Within PBE, NdAuSn (#186) is found to have a formation energy of -0.84 eV atom⁻¹. Within r2SCAN, LaLuOs4P4 (#123) is found to have a mean atomic volume of 16.7 Å3/atom. Within r2SCAN, NiMnS2 (P3m1) is found to have a mean atomic volume of 16.5 Å3/atom. ThIr2B2 (#70) was studied in r2SCAN, where its crystal density equals 14.03 g/cm^3, its decomposition energy (negative if stable) equals -4 meV atom⁻¹, its E_coh per atom equals 7.33 eV atom⁻¹ and its total DOS at the Fermi energy equals 0.48 per eV per atom. Within r2SCAN, Co3RuBe4 (#42) (remark: the magnetic order is undecided) is found to have a net magnetic moment μ of 0.48 Bohr magnetons per atom. Within PBE, CsRb2Tl3Bi2 (#63) is found to have a net magnetic moment μ of 0.00 Bohr magnetons per atom. Within r2SCAN+rVV10, Lu2Mn3Se6 (#21) is found to have a mean atomic volume of 24.8 Å3/atom. Within r2SCAN, NbSCl (#11) is found to have a mean atomic volume of 21.6 Å3/atom. Mn7CoGa2 (#31) was studied in r2SCAN, where its mean atomic volume equals 14.0 Å3/atom. Cs3Ag3P2 (#166) (start: HSE06) was studied in GW (G0W0@HSE06), where its theoretical Eg equals 2.53 eV. Within r2SCAN+rVV10, Cu2S (#129) is found to have a shear modulus of 17 GPa and a Young's modulus of 43 GPa. Within HSEsol, Rb2GeTe2S (#12) is found to have a formation energy of -0.82 eV atom⁻¹. Within r2SCAN, BaRhSn (P213) is found to have a net magnetic moment μ of 0.00 Bohr magnetons per atom. Tl(PF6)Ar2 (#164) was studied in HSE06, where its theoretical Eg equals 7.62 eV. BeScSiO4(OH) (#14) was studied in r2SCAN+rVV10, where its mean atomic volume equals 9.7 Å3/atom. La4Co4O11 (#6) was studied in r2SCAN+U, where its theoretical smallest valence-to-conduction band separation at the same k-point equals 0.92 eV. LiCN (#107) was studied in r2SCAN, where its net magnetic moment μ equals 0.00 Bohr magnetons per atom. Experimentally, MnO2 (P42/mnm) has a volume of 9.26 Å³/atom (diffraction). MnO2 (#227) was studied in r2SCANh, where its mean atomic volume equals 10.7 Å3/atom. In the lab, FeF3 (R-3c) shows a volume of 12.98 Å³/atom (diffraction). FeF3 (#148) was studied in r2SCAN+U, where its mean atomic volume equals 14.1 Å3/atom. Within r2SCAN+U, TlMnF6 (#2) is found to have a largest local moment of 3.29 μ_B, a Js of 0.00 T and an energy of the lowest non-ferromagnetic order relative to the ferromagnetic state of -2 meV per magnetic atom. MnBe2B2 (#139) was studied in r2SCAN, where its largest local moment equals 2.91 μ_B, its Js equals 0.00 T, its Fermi-level spin polarization magnitude equals 0.0 % and its energy of the lowest non-ferromagnetic order relative to the ferromagnetic state equals -81.3 meV per magnetic atom. SrCaSn (F-43m) was studied in r2SCAN, where its crystal density equals 3.47 g/cm^3, its decomposition energy (negative if stable) equals 74 meV atom⁻¹ and its E_coh per atom equals 3.11 eV atom⁻¹. Within r2SCAN, SrCu2O4 (#69) (no spin) is found to have a mean atomic volume of 13.9 Å3/atom. CaZn2N2 (#164) was studied in r2SCAN+rVV10, where its net magnetic moment μ equals 0.00 Bohr magnetons per atom. Within PBE0, Ba3WO6 (C2/m) is found to have a formation energy of -2.73 eV atom⁻¹. Within PBE, NaGdS2 (#166) is found to have a crystal density of 4.31 g/cm^3, a decomposition energy (negative if stable) of -123 meV atom⁻¹ and an E_coh per atom of 4.58 eV atom⁻¹. Ba3BiN (P63/mmc) was studied in HSE06, where its theoretical smallest valence-to-conduction band separation at the same k-point equals 1.41 eV. Within PBEsol, Zn5Te4S (#119) is found to have a mean atomic volume of 26.0 Å3/atom. Within r2SCAN, Sr4SiI4 (C2/m) is found to have a crystal density of 3.88 g/cm^3, a decomposition energy (negative if stable) of 37 meV atom⁻¹ and an E_coh per atom of 3.36 eV atom⁻¹. Ca2Hf3Sb2O13 (#2) (no spin) was studied in r2SCAN, where its theoretical smallest valence-to-conduction band separation at the same k-point equals 2.89 eV. Within PBE, La4N2Se3 (#12) is found to have a net magnetic moment μ of 0.00 Bohr magnetons per atom. Within HSE06+D3, BiF3 (R-3) is found to have a net magnetic moment μ of 0.00 Bohr magnetons per atom.